At the PET-OMAD-S (machine-learned potential) level, Mo2HfSi6 in C222, No. 21 shows a formation energy from the elements of -0.55 eV atom⁻¹.

According to GFN1-xTB (tight binding), a two-dimensional structure of tungsten disulfide (WS2) (+1.5% biaxial strain in its plane) has a strain-induced change in total energy of 5.667 meV/atom and a mean normal membrane stress (tension positive) of 1.977 N/m.

According to DFT-PBEsol, α-Si3N4 in P31c (+0.5% biaxial strain in the (0001) plane) has a strain-induced change in total energy of 0.715 meV/atom and an average in-plane stress (tensile positive) of 2.366 GPa.

According to PET-OMat-S (machine-learned potential), SiGe in P63/mmc, No. 194 (remark: doubtful: it relaxed to a cell whose proportions differ from the given one's by over 8%) has a shear modulus (VRH average) of 14.36 GPa, a VRH Young's modulus of 39.84 GPa and an energy relative to the Cm phase of 372.0 meV/atom.

According to DFT (r2SCAN), BaMnGe3O9 in P-6c2 has a highest spin moment of any atom of 2.860 Bohr magnetons.

According to PET-OMAD-S (machine-learned potential), CsCl-type LiPd (-1% biaxial strain in the (001) plane) has a volume per atom of 12.6 Å^3/atom. Measurements on unstrained LiPd (Pm-3m) find a volume of 13.19 Å³/atom (diffraction).

According to SevenNet-0 (machine-learned potential), CaCu5-type YCu5 in P6/mmm has a volume per atom of 14.9 Å^3/atom. Experiment gives YCu5 (P6/mmm) a volume of 14.76 Å³/atom (diffraction).

At the revTPSS level, corundum-type rhodium(III) oxide (+1.5% biaxial strain in the (10-10) plane, other dimensions held) shows a directional harmonic mean hole mass ⟨1/mh*⟩⁻¹ of 2.594 mₑ.